Calculated properties

AgThNSe (P4/nmm) | DFT-HSE06 | static dielectric constant 29.0
TbFeO$_3$ (R3c, rhombohedral) | r²SCAN+U, with HSE06's ε∞ | static dielectric constant 20.6; vs experimental value: TbFeO3 (orthorhombic perovskite, Pnma): static permittivity 22.6 (single crystal, along b, 300 K, infrared reflectivity fit)
rock-salt CaTe (Fm-3m) | r²SCANh | static dielectric constant 11.2
BaIn$_4$Se$_7$ (Pc, monoclinic) | HSEsol | static dielectric constant 11.1
Ca$_2$Ga$_2$O$_5$ (Ima2, orthorhombic) | DFT-r2SCAN | static dielectric constant 13.5
Ta$_3$SiO$_6$ (R$\bar{3}$, rhombohedral) | r²SCANh | static dielectric constant 11.3
CaSi(BO3)2 (R-3) | DFT-r2SCAN | static dielectric constant 8.4
LiGaTi$_2$O$_6$ (Cm, monoclinic) | DFT-r2SCAN | static dielectric constant 24.6